PtPdSe2S2 (P-1) (-3% uniaxial strain along [001], other dimensions held) was studied in rev-vdW-DF2, where its average nearest-neighbor distance equals 2.306 angstrom, its minimum first-shell distance around S equals 2.126 angstrom and its largest S–ligand distance in the first coordination shell equals 2.366 angstrom.
Within GGA-PBE, ScPb2SbO6 (Fm-3m) (-1.5% biaxial strain in the (111) plane) (remark: doubtful: the cells may differ in a second way, such as a distortion that only some of them made, so their differences needn't come from the stated change) is found to have an average volume per atom of 13.6 Å^3/atom.
Within MACE-MPA-0 (machine-learned potential), hexagonal nickel(II) selenide (P63/mmc) is found to have an E_form of -0.24 eV/atom. In the lab, NiSe (phase not stated) shows a formation enthalpy of -14.1 kcal/mol (298 K).
Within GGA-PBE, thortveitite-type YDS is found to have an average volume per atom of 13.3 Å^3/atom. In experiments on it, the volume is 12.91 Å³/atom (100 K, diffraction).
YSc2Al2N5 (R3m) was studied in r²SCAN, where its crystallographic density Dx equals 4.660 g/cm³, its average nearest-neighbor distance equals 2.188 angstrom, its a equals 3.126 angstrom, its cell length c equals 38.26 angstrom and its average nearest-neighbor distance at the 6-coordinate Al site equals 2.131 angstrom.
Fe3PtNi4 (R-3m) (+2.25% biaxial strain in the (0001) plane) was studied in MACE-MPA-0 (machine-learned potential), where its average volume per atom equals 12.4 Å^3/atom.
Y5Si3 (P63/mcm) (-1.5% uniaxial strain along [0001], other dimensions held) was studied in r²SCAN, where its N(E) within ~0.4 eV of EF equals 0.558 states/eV per atom, its strain-induced change in total energy equals 2.198 meV per atom and its stress along the uniaxial loading direction (positive for tension) equals -1.944 GPa.
cubic titania (Fm-3m) was studied in GGA-PBE, where its average electron effective mass equals 0.73 m_0. Experimentally, TiO2 (anatase, I41/amd) has an electron mass of 1 m_e (smallest effective mass, slightly oxygen-deficient).
Within GGA-PBEsol, SnO2 (P6222) (on the lattice of TiO2) is found to have a lowest optical-branch frequency at the BZ center (negative for an imaginary mode) of -155.4 cm-1 and an average electronic part of the relative permittivity of 3.143. Experimentally, unstrained SnO2 (P42/mnm) has an electronic permittivity of 4.1 (approximate value).
Within r²SCAN, L10 NiFe (P4/mmm) is found to have a net spin moment of 1.71 μB per atom. Experiment gives Fe0.5Ni0.5 (alloy, Fm-3m) a saturation moment per atom of 1.69 μB (experimental value quoted from Swartzendruber et al.).
B2 cobalt monoaluminide (Pm-3m) was studied in r²SCAN, where its N(E) within ~0.2 eV of EF equals 0.358 states/eV per atom and its average vF equals 3.265 10⁵ m/s.
wurtz-stannite Ag2CdGeS4 was studied in r²SCAN, where its calculated minimum direct band gap equals 1.055 eV. In the lab, Ag2CdGeS4 (orthorhombic, Pna2_1, Pna21) shows a band gap of 2.32 eV.
Within GGA-PBEsol, sodium metaantimonite (NaSbO2) (R-3m) is found to have an E_form of -1.29 eV/atom.
Within PET-OMAD-S (machine-learned potential), Ge3Si (C2/m) is found to have a lowest optical-branch frequency at the BZ center (negative for an imaginary mode) of 82.11 cm-1.
WHfS4 (Cmmm) was studied in PET-OMAD-S (machine-learned potential), where its VRH shear modulus G equals 33.75 GPa and its Young's modulus (Voigt–Reuss–Hill average) equals 91.99 GPa.
Within GGA-PBE, InGaSb2 (P3m1) is found to have a B0 of 40 GPa.
Si3CGe2 (P3m1) (-4.5% biaxial strain in the (0001) plane, other dimensions held) was studied in GGA-PBEsol, where its average nearest-neighbor distance equals 2.105 angstrom, its minimum first-shell distance around Ge equals 2.264 angstrom and its largest Ge–ligand distance in the first coordination shell equals 2.339 angstrom.
PtS2 (P-3m1) was studied in optB88-vdW (remark: doubtful: it relaxed to a cell whose proportions differ from the given one's by over 8%), where its average volume per atom equals 18.9 Å^3/atom. As measured, it has a volume of 18.26 Å³/atom (diffraction).
Within WC, Sr2ZrVO6 (P4/mmm) (+1.5% biaxial strain in the (001) plane) (remark: doubtful: it includes the strain energy of another functional's geometry) is found to have a strain-induced change in total energy of 15.55 meV per atom.
An atomically thin sheet of MgSnS2 (+4% uniaxial strain along a shortest lattice vector) was studied in HSE06@PBE (remark: doubtful), where its electron affinity (EA) equals 4.46 eV.
K2TaNbO6 (Pm) (-4.5% biaxial strain in the (001) plane, other dimensions held) was studied in HSE06@PBE, where its calculated E_gap equals 3.76 eV. As measured, unstrained KTa0.5Nb0.5O3 (alloy) has a band gap of 3.6 eV.
Within GGA-PBEsol, Ti2SiGe (Pmma) is found to have a N(E) within ~0.2 eV of EF of 0.501 states/eV per atom.
LiSiVO5 (P21/m) was studied in r²SCAN, where its largest local magnetic moment (spin contribution) equals 0.000 Bohr magnetons.
Cd2Fe2Ta2O9 (P-3c1) was studied in PBE+U, where its average volume per atom equals 12.6 Å^3/atom.
Pt2Bi3 (P63/mmc) was studied in GGA-PBEsol, where its crystallographic density Dx equals 13.81 g/cm³, its average nearest-neighbor distance equals 2.831 angstrom, its a equals 4.640 angstrom, its cell length c equals 13.12 angstrom and its average first-shell bond length around the Bi site equals 3.156 angstrom.
Al2NP (Amm2) was studied in vdW-DF-C09, where its average volume per atom equals 14.5 Å^3/atom.
Within r²SCAN, hafnium zirconate (HfZrO4) (Pmmn) is found to have an E_form of -3.83 eV/atom.
Within GGA-PBEsol, an atomically thin sheet of VPBr (+2% biaxial strain in its plane) is found to have an average nearest-neighbor distance of 2.427 angstrom, a separation of the outermost nuclei along the surface normal of 3.071 angstrom, a minimum first-shell distance around P of 2.345 angstrom and a largest P–ligand distance in the first coordination shell of 2.345 angstrom.
Within HSE06@PBE, TlInSeTe (Ima2) (-2% biaxial strain in the (010) plane) is found to have a calculated minimum direct band gap of 0.638 eV.
Within TPSS, InBNP (P3m1) is found to have a calculated E_gap of 0.00 eV.
Within rigid-ion Morse (force field), Mg2SnGeO6 (R3) (+2% biaxial strain in the (11-20) plane) is found to have an average volume per atom of 10.7 Å^3/atom.
Within GGA-PBE, an atomically thin sheet of Ge2Sb2S5 is found to have a VBM depth below vacuum of 5.58 eV.